DFT results

At the DFT-LDA level, GeSi3 in No. 59 (+1.5% biaxial strain in the (001) plane) shows a V/N of 20.7 Å^3/atom.
At the HSE03 level, TaNb7Mo4 in No. 139 shows a V/N of 16.9 Å^3/atom.
According to r2SCAN meta-GGA, In3GaN4 in No. 121 (+1% biaxial strain in the (001) plane) has a V/N of 14.6 Å^3/atom.
According to OFR2, SnSi4C in Imm2 (at 4 GPa) has a V/N of 17.7 Å^3/atom.
At the r²SCAN+rVV10 level, CuFeSe2 in P-4m2 (remark: not the ground state) shows a V/N of 20.8 Å^3/atom. Experiment gives CuFeSe2 (P-42c) a volume of 21.12 Å³/atom (diffraction).
At the HSE06 hybrid DFT level, Ti2PtPdIn2 in No. 187 shows a V/N of 17.2 Å^3/atom.
At the optB88-vdW level, RuN2 in Pnnm (at 6 GPa) shows a V/N of 9.0 Å^3/atom.
At the DFT-LDA level, Al2SnTe in No. 122 shows a V/N of 29.0 Å^3/atom.
At the DFT-LDA level, MgCdHg4Te6 in No. 156 shows a V/N of 33.8 Å^3/atom.
At the DFT-LDA level, In2Ga2STe3 in No. 156 (+1.5% biaxial strain in the (0001) plane) shows a V/N of 29.9 Å^3/atom.
At the PET-OMAD-S (machine-learned potential) level, B2 ScRh in Pm-3m shows a V/N of 16.1 Å^3/atom. Experimentally, ScRh (Pm-3m) has a volume of 16.45 Å³/atom (diffraction).
According to HSE06 hybrid DFT, BaCaO2 in No. 123 has a V/N of 18.0 Å^3/atom.
According to DFT-LDA, CaNi4GeP2 in No. 123 has a V/N of 13.2 Å^3/atom.
According to HSE06 hybrid DFT, Zr6AlC in No. 148 has a V/N of 20.4 Å^3/atom.
At the PET-MAD-S 1.6 (machine-learned potential) level, InAlPAs in Pmm2 (-1.5% uniaxial strain along [001]) shows a V/N of 24.1 Å^3/atom.
According to SevenNet-0+D3(BJ) (machine-learned potential), Bi3SbS4Br4 in P1 has a V/N of 27.0 Å^3/atom.
At the r2SCAN meta-GGA level, Si7Ge in No. 215 shows a V/N of 20.4 Å^3/atom.
According to r2SCAN meta-GGA, bismuth oxysulphide in No. 58 (at 8 GPa) has a V/N of 16.5 Å^3/atom.
According to HSE06 hybrid DFT, ZrTa3C4 in No. 221 has a V/N of 11.4 Å^3/atom.
According to DFT (PBEsol), MgCu2Ga in No. 225 has a V/N of 13.7 Å^3/atom.
According to DFT-LDA, In2Al2NSb3 in No. 156 has a V/N of 26.4 Å^3/atom.
According to DFT (PBEsol), In7As2Sb5 in No. 160 has a V/N of 32.8 Å^3/atom.
At the DFT (PBEsol) level, MgSn2BiAs in No. 36 shows a V/N of 26.2 Å^3/atom.
According to HSE03, ZrNb3C4 in No. 65 has a V/N of 11.5 Å^3/atom.